{"compound": "MgCN₂", "space_group": "R-3m, No. 166", "method": "PBE0@PBE", "calculated smallest direct gap [eV]": 6.653}
{"compound": "zinc-blende InP", "space_group": "F-43m", "system": "+2% biaxial strain in the (111) plane, other dimensions held", "method": "GFN1-xTB (tight binding)", "energy relative to the unstrained cell [meV/atom]": 9.969, "mean in-plane stress, positive in tension [GPa]": 2.861}
{"compound": "CsSnAs", "space_group": "P6₃mc, No. 186", "method": "LDA", "mean electron mass [electron masses]": 0.42}
{"compound": "SrAg₂Sn₂", "space_group": "I4/mmm, No. 139", "method": "PBEsol", "energy of formation [eV per atom]": -0.40}
{"compound": "TaMoC2", "space_group": "P-3m1", "method": "LDA", "density of states within about 0.2 eV of the Fermi level [states/eV per atom]": 0.569, "mean Fermi velocity [10⁵ m/s]": 3.905}
{"compound": "Al₄Sb₃As", "space_group": "P-43m, No. 215", "method": "revPBE+D3(BJ)", "remark": "doubtful: it includes the strain energy of another functional's geometry", "energy of formation [eV per atom]": -0.09}
{"compound": "ZnO", "space_group": "F-43m, No. 216", "system": "at 15 GPa", "method": "rigid-ion Morse (force field)", "volume [Å³ per atom]": 10.8, "measured": "ZnO (P63mc) at ambient pressure: volume = 11.90 Å³/atom (293 K, diffraction)"}
{"compound": "zincblende ZnS", "system": "+2.4% biaxial strain in the (001) plane", "method": "SevenNet-0 (machine-learned potential)", "volume [Å³ per atom]": 20.6, "measured": "unstrained ZnS (F-43m): volume = 19.78 Å³/atom (diffraction)"}
{"compound": "B2 LuAu", "system": "+1.5% biaxial strain in the (001) plane", "method": "PBE+D3(BJ)", "density of states within about 0.2 eV of the Fermi level [states/eV per atom]": 0.486, "mean Fermi velocity [10⁵ m/s]": 7.063, "mean in-plane stress, positive in tension [GPa]": 2.317}
{"compound": "LiO3Br", "space_group": "R3m", "method": "HSE06", "calculated smallest direct gap [eV]": 5.506}
{"compound": "chalcopyrite ZnSnAs₂", "method": "PBEsol", "remark": "without LO-TO splitting", "top optical phonon [cm⁻¹]": 239}
{"compound": "WMoC", "space_group": "R3m, No. 160", "method": "PW91", "energy of formation [eV per atom]": -0.07}
{"compound": "hcp Ag", "space_group": "P6₃/mmc, No. 194", "system": "at 4.5 GPa", "method": "LDA", "resistivity times mean free path, ρλ (in the basal plane) [10⁻¹⁶ Ω m²]": 7.621, "resistivity times mean free path, ρλ (along c) [10⁻¹⁶ Ω m²]": 8.305}
{"compound": "InAl2P2As", "space_group": "I-4m2", "method": "PBE+D3", "lowest optical phonon at the zone centre (negative if imaginary) [cm⁻¹]": 76.78}
{"compound": "rocksalt NaI", "system": "at 2 GPa", "method": "PET-OMAD-S (machine-learned potential)", "volume [Å³ per atom]": 29.8, "measured": "NaI (Fm-3m) at ambient pressure: volume = 33.90 Å³/atom (diffraction)"}
{"compound": "YSc3Ni4Bi4", "space_group": "P-43m", "method": "PET-OMAD-S (machine-learned potential)", "transverse speed of sound in a polycrystal [km/s]": 2.514, "elastic Debye temperature [K]": 305.6}